Within WC, In2SSe (space group R3m) is found to have a mean electron effective mass of 0.08 electron masses.

Within LDA, Rb2CdF2Cl2 (space group P4/mmm) is found to have a mean electron effective mass of 0.47 electron masses.

BiClTe (space group P63mc) was studied in rVV10, where its mean electron effective mass equals 0.20 electron masses. In experiments on BiClTe (P63mc), the electron mass is 0.2 m_e (doped, in the basal plane, Shubnikov-de Haas oscillations).

Al3AsPSb (space group Imm2) was studied in LDA (remark: doubtful), where its mean electron effective mass equals 0.33 electron masses.

Within PW91, O8Si3Sn (space group P2/m) is found to have a mean electron effective mass of 0.40 electron masses.

Within WC, BN2Sc (space group P3m1) (remark: doubtful) is found to have a mean electron effective mass of 0.91 electron masses.

Within PBE, the yttrium bismuth iron oxide YBi2FeO6 (space group R3) (remark: doubtful) is found to have a mean electron effective mass of 3.92 electron masses.

Within GFN1-xTB (tight binding), GeSi2N4 (space group Cc) is found to have a mean electron effective mass of 0.70 electron masses.